Computed values

formula  space group  system  measured  functional  remark  result
gahnite (zinc aluminate)  -  silver dopant on an aluminum site, doped with 25% silver  -  DFT-PBEsol  -  theoretical maximum gap around the Fermi energy 1.613 eV; theoretical ε(lowest unoccupied) − ε(highest occupied) 0.000 eV
strontium hafnium oxide (SrHfO₃)  Cmcm  magnesium dopant on a strontium site (4-fold site), doped with 12.5% magnesium  undoped SrHfO3 (cubic perovskite, Pm-3m): band gap = 6.1 eV  DD-RSH-CAM  -  theoretical maximum gap around the Fermi energy 7.007 eV; theoretical ε(lowest unoccupied) − ε(highest occupied) 7.007 eV
MgAg2SnSe4  I-42m  In substituting for Sn, 1 in 4  -  DFT-r2SCAN  -  theoretical maximum gap around the Fermi energy 0.503 eV; theoretical ε(lowest unoccupied) − ε(highest occupied) 0.000 eV
MgZn₂Se₂Te  P3m1  -  -  HISS+SOC  -  theoretical maximum gap around the Fermi energy 1.390 eV; theoretical ε(lowest unoccupied) − ε(highest occupied) 1.390 eV
CsRbHgTe  F-43m  neutral rubidium-site vacancy, 32-atom supercell  -  DD-RSH-CAM  -  theoretical maximum gap around the Fermi energy 1.308 eV; theoretical ε(lowest unoccupied) − ε(highest occupied) 0.771 eV; M_tot per cell 1 Bohr magnetons; largest on-site spin moment 0.184 Bohr magnetons
pyrite-type magnesium dioxide  -  indium dopant on a magnesium site, doped with 6.25% indium  MgO2 (Pa-3): optical gap = 4.41 eV (nanostructure, UV-Vis absorption)  DFT-HSE06  -  theoretical maximum gap around the Fermi energy 3.799 eV; theoretical ε(lowest unoccupied) − ε(highest occupied) 3.799 eV; M_tot per cell 1 Bohr magnetons; largest on-site spin moment 0.428 Bohr magnetons
B4PAsSb2  Pmm2  neutral P interstitial, 64-atom cell  -  HSE12  doubtful: the k-mesh, or the interpolation on it, may be too coarse  theoretical maximum gap around the Fermi energy 1.049 eV; M_tot per cell 1 Bohr magnetons; largest on-site spin moment 0.028 Bohr magnetons
Cd₂Ge₂PAs₃  C2  antimony dopant on an arsenic site (site 1 of 2), substitution level 1/12  -  SOGGA11-X  -  theoretical maximum gap around the Fermi energy 2.186 eV; theoretical ε(lowest unoccupied) − ε(highest occupied) 2.186 eV
Al₈P₂As₃Sb₃  Cm  bismuth dopant on an antimony site (site 3 of 3), substitution level 1/6  -  DFT-HSE06  -  theoretical maximum gap around the Fermi energy 1.335 eV; theoretical ε(lowest unoccupied) − ε(highest occupied) 1.335 eV
Cs3HSe2O8  C2/m  -  -  r2SCAN0  -  theoretical maximum gap around the Fermi energy 7.451 eV; theoretical ε(lowest unoccupied) − ε(highest occupied) 7.451 eV
CuBiSe₂  Pnma  -  -  DFT-r2SCAN  -  theoretical maximum gap around the Fermi energy 0.570 eV; theoretical ε(lowest unoccupied) − ε(highest occupied) 0.570 eV
Cd2OSe  I-42d  Bi substituting for Cd, 1 in 16  -  LDA+U  -  theoretical maximum gap around the Fermi energy 0.503 eV; theoretical ε(lowest unoccupied) − ε(highest occupied) 0.000 eV